Computed values

At the LAK level, CoCuMo2 (space group P4/mmm) (remark: doubtful: it includes the strain energy of another functional's geometry) shows a ΔH_f of 0.39 eV per atom.

According to vdW-DF-C09, BAlP2 (space group R3m) (remark: doubtful: it includes the strain energy of another functional's geometry) has a ΔH_f of -0.21 eV per atom.

At the LAK level, VPbO4 (space group Cmmm) (remark: not the ground state) shows a net spin moment of 0.16 μ_B/atom.

At the MACE-MPA-0 (machine-learned potential) level, cubic cesium hexabromostannate shows a polycrystalline P-wave velocity of 2.069 km s⁻¹, an aggregate shear-wave velocity V_S of 1.216 km s⁻¹ and a Debye temperature derived from elastic moduli of 117.8 K.

At the PET-OMAD-S+D3(BJ) (machine-learned potential) level, W2Mo2Se7Te (space group Pm) (+2% biaxial strain in the (001) plane, other dimensions held) shows an energy difference ΔE with respect to the unstrained lattice of 11.24 meV/atom and an avg. in-plane stress (+ = tension) of 4.452 GPa.

According to revPBE+D3(BJ), MgSnO2 (space group P21/m) (uniaxially strained by -1% along [010]) has a directional harmonic mean hole mass ⟨1/m_h*⟩⁻¹ of 1.150 m0, an energy difference ΔE with respect to the unstrained lattice of 0.350 meV/atom and a uniaxial stress (+ tensile, − compressive) of -0.621 GPa.

According to RPBE, tetragonal zirconia (biaxially strained by -1.5% in the (100) plane) has an electron band mass of 0.81 m0.

According to PBE, a 2D slab of NbSnSe4 has a mean NN distance of 2.637 Å, a vertical distance between the top and bottom atoms of 3.147 Å, a unit cell dimension a of 3.668 Å, a unit-cell edge length b of 6.784 Å and a mean distance between the selenium site and the 3 closest atoms of 2.695 Å.

At the PBE level, TiTaO4 (space group Pmn21) (biaxially strained by -1% in the (100) plane) shows a DOS near E_F (about ±0.4 eV) of 0.476 states/eV per atom, a degree of spin polarisation around E_F of 38.65 %, a maximum local spin moment of 0.439 Bohr magnetons, an energy difference ΔE with respect to the unstrained lattice of 2.578 meV/atom and an avg. in-plane stress (+ = tension) of -3.382 GPa.

According to PW91, cubic Li3Bi (space group Fm-3m) has a Poisson's ratio ν_H in the Hill approximation of 0.182.

According to MACE-MPA-0 (machine-learned potential), AuPb2 (space group I4/mcm) has an atomic volume of 26.9 Å^3/atom. Experiment gives it a volume of 25.13 Å³/atom (diffraction).

According to LDA (VWN), NdOI (space group P4/nmm) has a maximum local spin moment of 3.019 Bohr magnetons.